DFT results

ε-InSe (space group P-6m2), sheet, 3 layers / PBE+D3(BJ) / electron affinity χ 4.66 eV; vs observed: InSe (layered, R3m): electron affinity = 4.45 eV (few layers)
ZrS<sub>2</sub> (space group P2<sub>1</sub>/c), (001) slab, 9.3 Å film / DFT-PBEsol / electron affinity χ 4.35 eV
RbYS2 (space group R-3m), (11-20) surface, 6.1 Å film / LAK / electron affinity χ 2.13 eV
tetragonal PtS, (101) slab, 9.0 Å film / DFT-r2SCAN / electron affinity χ 5.07 eV
GeSi<sub>3</sub>C<sub>3</sub>Sn (space group R3m), (11-20) slab, 8.4 Å film / DFT-PBE / electron affinity χ 4.32 eV
Si3N4, (0001) film, about 7 Å thick / DFT (LDA) / electron affinity χ 4.17 eV
GaN, (10-10) slab, about 14 Å thick, with Al for the outermost Ga / PBE+D3 / electron affinity χ 3.55 eV
InCu<sub>3</sub>O<sub>2</sub> (space group R-3m), (0001) slab, 9.8 Å film / WC / electron affinity χ 4.59 eV
HfTiS<sub>2</sub>Se<sub>2</sub> (space group P2/m), nanosheet, 1 layer / r²SCAN+D3(BJ) / electron affinity χ 5.59 eV
Ga<sub>6</sub>Te<sub>3</sub>SeS<sub>2</sub>, neutral S vacancy in a sheet, 36-atom cell / PW91 (remark: doubtful) / electron affinity χ 4.71 eV
ordered Si<sub>0.5</sub>Sn<sub>0.5</sub> (space group P6<sub>3</sub>mc), (11-20) slab, 4.2 Å film, hydrogen-capped / DFT-PBEsol / electron affinity χ 2.78 eV
rutile GeO2 (space group P42/mnm), (001) surface, 7.2 Å film / DFT (LDA) / electron affinity χ 6.42 eV